DFT results

At the PBEsol level, AgCu2AuSn2 (I4mm) (at 3 GPa) shows a N(E) within ~0.2 eV of EF of 0.303 states/eV per atom.
According to WC, Y3TiO6 (P-62m) has a cell volume per atom of 17 Å³/atom.
According to PBE, AlInO3 (R3, rhombohedral) (remark: doubtful: it includes the strain energy of another functional's geometry) has a formation energy per atom of -2.1 eV per atom.
According to r²SCAN+SOC, Nb3SnPb2O9 (P-3m1, trigonal) ((0001) biaxial strain, ε = +1.6%) has a N(E) within ~0.4 eV of EF of 0.384 states/eV per atom.
At the r²SCAN+rVV10 level, NbW3Se8 (P-6m2) (+3% biaxial strain in the (0001) plane) shows a cell volume per atom of 22 Å³/atom.
According to revPBE, AlN (uniaxially strained by +0.8% along [0001]) has an average electron effective mass of 0.29 m₀.
At the PBE+D3 level, Cs5NaSe3 (P-62m) (on the lattice of Rb5NaSe3) shows a computed smallest direct gap of 1.364 eV.
At the revPBE level, CoSe (P6_3/mmc, hexagonal) (in the unit cell of TiSe) shows a net magnetic moment μ of 0.8 μB/atom.
According to PET-OMat-S (machine-learned potential), Ti2TaNb3N6 (Cm) has a cell volume per atom of 11 Å³/atom.
At the WC level, MoW (R-3m, rhombohedral) (pressure: 9 GPa) (remark: doubtful: the k-mesh, or the interpolation on it, may be too coarse) shows a N(E) within ~0.2 eV of EF of 0.770 states/eV per atom and a Fermi-surface average of vF of 6.900 10⁵ m/s.
At the PBE level, AlSb shows an orientationally averaged effective hole mass (harmonic average) of 0.163 m₀. When it is measured, the hole mass is 0.4 m_e.
At the PBE level, MgTiO3 (C2/c) (remark: doubtful: it includes the strain energy of another functional's geometry) shows a formation energy per atom of -2.9 eV per atom. Experiment gives MgTiO3 (geikelite, R-3) a formation enthalpy of -3.2602 eV/atom (298.15 K).
At the PBEsol level, NiPtGe2 (Pmc2_1, orthorhombic) shows a N(E) within ~0.2 eV of EF of 0.278 states/eV per atom.
At the SevenNet-l3i5 (machine-learned potential) level, BiPb2ScO6 (Amm2, orthorhombic) shows a formation energy per atom of -1.6 eV per atom.
At the PW91 level, In3GaP4 (Cm) shows a computed smallest direct gap of 0.592 eV. As measured, In0.75Ga0.25P (P63mc) has a band gap of 1.6 eV (nanostructure, 10 K, photoluminescence assigned to band-to-band emission).
According to HSE06, SnRuBa2O6 (P4/mmm, tetragonal) has a net magnetic moment μ of 0.2 μB/atom.
At the PBE level, GeSiO4 (C2, monoclinic) (C2 ordered phase, 12% dissimilar pairs) (remark: doubtful: the cells may differ in a second way, such as a distortion that only some of them made, so their differences needn't come from the stated change) shows a D_calc of 2.793 g/cm3 and a mean nearest-neighbour (NN) spacing of 1.686 angstrom.
According to WC, TeSe3 (P4/mmm, tetragonal) (remark: doubtful: it includes the strain energy of another functional's geometry) has an energy relative to the ordered Cmmm structure of 41.99 meV per atom.
At the PBE0@PBE level, PbSnSSe (R3m, rhombohedral) (remark: doubtful: the gap is so narrow that the bands may be crossed or inverted) shows a computed bandgap energy of 0.0 eV.
At the PBE level, PdCoF4 (Cmmm, orthorhombic) shows a cell volume per atom of 13 Å³/atom.
According to GFN1-xTB (tight binding), Rh (P63/mmc) (remark: without LO-TO splitting) has a top zone-centre optical mode of 191 cm^-1.
At the PBEsol level, HfSnO4 (Cmmm) (+1% biaxial strain in the (001) plane) shows a strain energy per atom of 2.374 meV per atom and an average in-plane stress (tensile positive) of 3.359 GPa.
According to PBEsol, L12 GaFe3 (Pm-3m, cubic) ((001) biaxial strain, ε = -0.75%) has a cell volume per atom of 12 Å³/atom. In experiments on unstrained GaFe3 (Pm-3m), the volume is 12.67 Å³/atom (diffraction).
At the PET-OMAD-S (machine-learned potential) level, AlGaSb2 (P-4m2, tetragonal) ((001) biaxial strain, ε = -1%) (remark: without LO-TO splitting) shows a top zone-centre optical mode of 326 cm^-1.